hexagonal SrPd3Tl2 (P6/mmm) was studied in r²SCAN, where its modulus of the palladium nuclear quadrupole coupling e²Qq/h equals 72.1 MHz, its highest ν_NQR(Pd) equals 21.3 MHz, its EFG Vzz (Tl) equals -31.5 ×10²¹ V/m² and its EFG asymmetry parameter η at the Tl site equals 0.00.
Within r²SCAN+U, monoclinic CuMn(SeO4)2 (C2/m) is found to have a modulus of the manganese nuclear quadrupole coupling e²Qq/h of 40.7 MHz, a highest ν_NQR(Mn) of 11.1 MHz, an EFG Vzz (Se) of -5.96 ×10²¹ V/m² and an EFG asymmetry parameter η at the Se site of 0.31.
Within r²SCAN, orthorhombic La5Co2Al2 (Pbam) is found to have a modulus of the aluminum nuclear quadrupole coupling e²Qq/h of 5.08 MHz and a highest ν_NQR(Al) of 1.35 MHz.
Within r²SCAN, monoclinic Eu2CmTaO6 (P21/c) is found to have a modulus of the tantalum nuclear quadrupole coupling e²Qq/h of 402 MHz and a highest ν_NQR(Ta) of 78.8 MHz.
Within r²SCAN, Sr2Cu2Al3 (C2/m) is found to have a modulus of the copper nuclear quadrupole coupling e²Qq/h of 10.3 MHz and a highest ν_NQR(Cu) of 5.38 MHz.
rhombohedral Ca3CrTa3N8 (R-3m) was studied in r²SCAN, where its modulus of the chromium nuclear quadrupole coupling e²Qq/h equals 3.92 MHz, its highest ν_NQR(Cr) equals 1.97 MHz, its EFG Vzz (Ta) equals 17.3 ×10²¹ V/m², its EFG asymmetry parameter η at the Ta site equals 0.54, its modulus of the tantalum nuclear quadrupole coupling e²Qq/h equals 1330 MHz and its highest ν_NQR(Ta) equals 276 MHz.
Within r²SCAN, hexagonal Sr2CuAuAs2 (P-6m2) is found to have a modulus of the copper nuclear quadrupole coupling e²Qq/h of 46.9 MHz and a highest ν_NQR(Cu) of 23.4 MHz.
rhombohedral CoNi3Cu (R3m) was studied in r²SCAN, where its modulus of the copper nuclear quadrupole coupling e²Qq/h equals 1.06 MHz and its highest ν_NQR(Cu) equals 0.529 MHz.
Within r²SCAN+U, rhombohedral Cs3Rb3NiF8 (R-3m) is found to have a modulus of the rubidium nuclear quadrupole coupling e²Qq/h of 29.4 MHz, a highest ν_NQR(Rb) of 15.2 MHz and an EFG Vzz (Ni) of 0.00 ×10²¹ V/m².
rhombohedral CrF3·3H2O (R3m) was studied in r²SCAN+U+rVV10, where its modulus of the oxygen nuclear quadrupole coupling e²Qq/h equals 8.75 MHz, its highest ν_NQR(O) equals 2.50 MHz, its EFG Vzz (H) equals 3.14 ×10²¹ V/m², its EFG asymmetry parameter η at the H site equals 0.15, its modulus of the hydrogen nuclear quadrupole coupling e²Qq/h equals 0.217 MHz and its highest ν_NQR(H) equals 0.171 MHz.
Within r²SCAN, tetragonal Zr2TiAgN (P4/mmm) is found to have a modulus of the titanium nuclear quadrupole coupling e²Qq/h of 54.5 MHz, a highest ν_NQR(Ti) of 11.7 MHz, an EFG Vzz (Ag) of -2.61 ×10²¹ V/m², an EFG asymmetry parameter η at the Ag site of 0.32, an EFG Vzz (N) of -0.97 ×10²¹ V/m² and an EFG asymmetry parameter η at the N site of 0.08.
Within r²SCAN, tetragonal Sr2Au3Ga4Al (P-4m2) is found to have a modulus of the aluminum nuclear quadrupole coupling e²Qq/h of 6.09 MHz and a highest ν_NQR(Al) of 1.83 MHz.
Within r²SCAN, tetragonal CaCo2Ge2 (I4/mmm) is found to have a modulus of the cobalt nuclear quadrupole coupling e²Qq/h of 28.2 MHz, a highest ν_NQR(Co) of 6.04 MHz, an EFG Vzz (Ge) of 7.92 ×10²¹ V/m², an EFG asymmetry parameter η at the Ge site of 0.00, a modulus of the germanium nuclear quadrupole coupling e²Qq/h of 37.5 MHz and a highest ν_NQR(Ge) of 6.25 MHz.
Within r²SCAN+rVV10, orthorhombic BeHI (Cmc21) is found to have a modulus of the hydrogen nuclear quadrupole coupling e²Qq/h of 0.107 MHz, a highest ν_NQR(H) of 0.088 MHz, an EFG Vzz (I) of -35.6 ×10²¹ V/m², an EFG asymmetry parameter η at the I site of 0.74, a modulus of the iodine nuclear quadrupole coupling e²Qq/h of 592 MHz and a highest ν_NQR(I) of 163 MHz.
Within r²SCAN, orthorhombic LaAg10Al2 (Fmmm) is found to have a modulus of the aluminum nuclear quadrupole coupling e²Qq/h of 2.28 MHz and a highest ν_NQR(Al) of 0.607 MHz.
Within r²SCAN+U+rVV10, haydeeite (Cu3Mg(OH)6Cl2) is found to have a modulus of the chlorine nuclear quadrupole coupling e²Qq/h of 7.74 MHz and a highest ν_NQR(Cl) of 3.87 MHz.
C20H22F4I2N4O2 (P-1) was studied in r²SCAN+rVV10, where its modulus of the iodine nuclear quadrupole coupling e²Qq/h equals 2015 MHz and its highest ν_NQR(I) equals 604 MHz.
cubic Cs2OsCl6 (Fm-3m) was studied in r²SCAN+rVV10, where its modulus of the chlorine nuclear quadrupole coupling e²Qq/h equals 34.5 MHz and its highest ν_NQR(Cl) equals 17.4 MHz.
Within r²SCAN+rVV10, LaAc2ThP4 (P2/m) is found to have a modulus of the thorium nuclear quadrupole coupling e²Qq/h of 306 MHz and a highest ν_NQR(Th) of 89.1 MHz.
Within r²SCAN, trigonal MoNiP8 (P-31c) is found to have a modulus of the nickel nuclear quadrupole coupling e²Qq/h of 0.773 MHz and a highest ν_NQR(Ni) of 0.387 MHz.
rhombohedral BaSrNiCu (R3m) was studied in r²SCAN+rVV10, where its modulus of the strontium nuclear quadrupole coupling e²Qq/h equals 12.2 MHz, its highest ν_NQR(Sr) equals 2.04 MHz, its EFG Vzz (Ni) equals 3.51 ×10²¹ V/m², its EFG asymmetry parameter η at the Ni site equals 0.00, its modulus of the nickel nuclear quadrupole coupling e²Qq/h equals 13.7 MHz and its highest ν_NQR(Ni) equals 6.87 MHz.
Within r²SCAN, orthorhombic Ti3NiRh2GaAl2 (Amm2) is found to have a modulus of the aluminum nuclear quadrupole coupling e²Qq/h of 4.99 MHz and a highest ν_NQR(Al) of 1.49 MHz.
Within r²SCAN, tetragonal CaLaPd4Si4 (P4/mmm) is found to have a modulus of the lanthanum nuclear quadrupole coupling e²Qq/h of 4.54 MHz, a highest ν_NQR(La) of 0.974 MHz, an EFG Vzz (Pd) of 1.62 ×10²¹ V/m², an EFG asymmetry parameter η at the Pd site of 0.43, a modulus of the palladium nuclear quadrupole coupling e²Qq/h of 25.9 MHz and a highest ν_NQR(Pd) of 7.52 MHz.
Within r²SCAN, orthorhombic CoIn2Sn (Cmcm) is found to have a modulus of the indium nuclear quadrupole coupling e²Qq/h of 289 MHz, a highest ν_NQR(In) of 44.8 MHz, an EFG Vzz (Sn) of 29.5 ×10²¹ V/m² and an EFG asymmetry parameter η at the Sn site of 0.95.
Within r²SCAN, tetragonal RuRh6Zn (P4/mmm) is found to have a modulus of the zinc nuclear quadrupole coupling e²Qq/h of 2.98 MHz and a highest ν_NQR(Zn) of 0.893 MHz.
Within r²SCAN+rVV10, orthorhombic AgAu2PS4 (I222) is found to have a modulus of the sulfur nuclear quadrupole coupling e²Qq/h of 27.8 MHz and a highest ν_NQR(S) of 14.7 MHz.
Within r²SCAN, monoclinic ScAg8Zn2 (C2/m) is found to have a modulus of the zinc nuclear quadrupole coupling e²Qq/h of 3.67 MHz and a highest ν_NQR(Zn) of 1.03 MHz.
Within r²SCAN, ilmenite-type NaNbO3 (R-3) is found to have a modulus of the niobium nuclear quadrupole coupling e²Qq/h of 38.7 MHz, a highest ν_NQR(Nb) of 6.44 MHz, an EFG Vzz (O) of -1.01 ×10²¹ V/m², an EFG asymmetry parameter η at the O site of 0.99, a modulus of the oxygen nuclear quadrupole coupling e²Qq/h of 0.626 MHz and a highest ν_NQR(O) of 0.166 MHz. When NaNbO3 (Pmc21) is measured, the quadrupole coupling is 20.3 MHz (for Nb, for ⁹³Nb, by nuclear magnetic resonance).
Within r²SCAN, orthorhombic SrAuIn2 (Cmcm) is found to have a modulus of the indium nuclear quadrupole coupling e²Qq/h of 124 MHz and a highest ν_NQR(In) of 20.0 MHz.
orthorhombic LaNi3Ga (Imma) was studied in r²SCAN, where its modulus of the gallium nuclear quadrupole coupling e²Qq/h equals 40.3 MHz and its highest ν_NQR(Ga) equals 20.6 MHz.
Within r²SCAN, La2CuZn (P4/mmm) is found to have a modulus of the copper nuclear quadrupole coupling e²Qq/h of 0.927 MHz and a highest ν_NQR(Cu) of 0.464 MHz.
cubic Sr4Al6PoO12 (I-43m) was studied in r²SCAN, where its modulus of the aluminum nuclear quadrupole coupling e²Qq/h equals 5.38 MHz, its highest ν_NQR(Al) equals 1.61 MHz, its EFG Vzz (Po) equals 0.00 ×10²¹ V/m², its EFG Vzz (O) equals 2.20 ×10²¹ V/m², its EFG asymmetry parameter η at the O site equals 0.78 and its modulus of the oxygen nuclear quadrupole coupling e²Qq/h equals 1.36 MHz.